Calculated properties

Task: estimate the HSE result for a 2D sheet of SnO₂ (tin oxide).
Answer: IP 9.60 eV

Q: What does GW (G0W0@PBE) give for Pb₂ZrHfO₆ (lead zirconium hafnium oxide) (Cm)?
A: The theoretical Eg is 3.52 eV.

Task: estimate the r²SCAN+D3(BJ) result for W3NbS5Se3 (P3m1).
Answer: formation enthalpy -0.90 eV per atom

Q: What does DFT-LDA give for CdZnSeTe (Pmm2) (+2% (001) biaxial strain, out-of-plane dimension fixed)?
A: The lowest optical-branch frequency at the BZ center (negative for an imaginary mode) is 51.20 cm^-1.

Task: estimate the r²SCAN result for In₂GeSiO₇ (Cm) ((100) biaxial strain, ε = +1.5%).
Answer: volume per atom 12.6 Å³/atom

Task: estimate the r²SCAN result for NaPO₃ (R3̄c) ((0001) biaxial strain, ε = -3%) (remark: doubtful).
Answer: E(ε) − E(0) 7.907 meV atom⁻¹

Q: What does GGA-PBEsol give for SnMgO₂ (tin magnesium oxide) (P2₁/m) ((001) biaxial strain, ε = -1.5%)?
A: The E(ε) − E(0) is 1.604 meV atom⁻¹ and the average in-plane normal stress (+ tensile, − compressive) is -0.913 GPa.

Task: estimate the HSE result for rhombohedral BiFeO₃.
Answer: magnetic moment per atom 0.00 μ_B/atom
As measured, BiFeO3 (perovskite) has a saturation moment per atom of 0.01 μB (in a saturating field, 5 K, weak ferromagnetism of canted antiferromagnet, epitaxial film, SQUID magnetometry).

Task: estimate the GGA-PBEsol result for ordered Zr₀.₂₅Hf₀.₇₅Si (Pm) ((001) biaxial strain, ε = -1.2%).
Answer: electronic density of states near the Fermi level (within about 0.2 eV) 0.237 states/eV per atom

Q: What does GGA-PBEsol give for In4SbAlN6 (P3m1)?
A: The density ρ is 6.345 g cm⁻³, the average nearest-neighbor distance is 2.097 Å, the lattice parameter along the a axis is 3.465 Å, the length of lattice vector c is 17.42 Å and the average Sb-site bond length (4 nearest neighbors) is 2.284 Å.

Task: estimate the GGA-PBE result for intermetallic Ni₃Cu (P6̄m2).
Answer: electronic density of states near the Fermi level (within about 0.2 eV) 1.497 states/eV per atom, mean carrier speed at the Fermi energy 2.155 10⁵ m/s, spin polarization near EF -75.49 % and maximum local spin moment 0.670 μ_B

Q: What does GGA-PBE give for Cd₂Zn₃Se₄Te (Imm2) ((001) biaxial strain, ε = -3%)?
A: The electron effective mass m* is 0.06 m_e.

Q: What does RPBE give for Ga₄C (gallium carbide) (P4̄3m) (at a pressure of 4 GPa)?
A: The electronic density of states near the Fermi level (within about 0.2 eV) is 0.315 states/eV per atom.

Task: estimate the Stillinger-Weber (force field) result for a 2D sheet of MoTe₂ (molybdenum telluride) (in-plane uniaxial ε = +1.6%, ⊥ shortest lattice translation) (remark: without LO-TO splitting).
Answer: top zone-centre optical mode 331 cm^-1

Q: What does SevenNet-0 (machine-learned potential) give for Li₆CoCl₈ Suzuki phase ((111) biaxial strain, ε = -0.8%)?
A: The E(ε) − E(0) is 0.455 meV atom⁻¹ and the average in-plane normal stress (+ tensile, − compressive) is -0.510 GPa.

Q: What does GGA-PBE give for intermetallic PtCu₅Sn₆ (C2/m) ((001) biaxial strain, ε = +2%)?
A: The electronic density of states near the Fermi level (within about 0.4 eV) is 0.340 states/eV per atom.

Q: What does PW91 give for a sheet of VTe2 (remark: doubtful)?
A: The magnetic moment per atom is 0.29 μ_B/atom.

Task: estimate the revPBE+U result for Mn2O3 (R-3c) (spins ferromagnetic).
Answer: magnetic moment per atom 1.60 μ_B/atom

Task: estimate the PET-OMat-S (machine-learned potential) result for TaGeSi (Fdd2) (+1% [100] uniaxial strain).
Answer: E(ε) − E(0) 1.074 meV atom⁻¹ and axial stress under uniaxial loading (tensile positive) 2.202 GPa

Q: What does HSE06@PBE give for YLuO₃ (yttrium lutetium oxide) (P3m1) ((0001) biaxial strain, ε = +1.5%)?
A: The theoretical minimum direct energy gap is 5.730 eV.

Q: What does PBE0@PBE give for LiTaO3 (R-3c)?
A: The theoretical Eg is 5.81 eV.
In experiments on LiTaO3 (R3c), the band gap is 4.7 eV.

Q: What does r²SCAN give for intermetallic CoFe (P6̄m2) ((0001) biaxial strain, ε = -0.5%)?
A: The volume per atom is 11.4 Å³/atom.
Measurements on unstrained CoFe (Pm-3m) find a volume of 11.66 Å³/atom (diffraction).

Task: estimate the GGA-PBE result for intermetallic PtNi₂ (I4/mmm) (-1.6% [110] uniaxial strain).
Answer: volume per atom 12.6 Å³/atom

Q: What does PET-OMat-S (machine-learned potential) give for zinc-blende GaN (F4̄3m) (at a pressure of 1.5 GPa) (remark: without LO-TO splitting)?
A: The top zone-centre optical mode is 520 cm^-1.
In the lab, GaN (F-43m) at ambient pressure shows a highest zone-centre phonon of 552 cm⁻¹.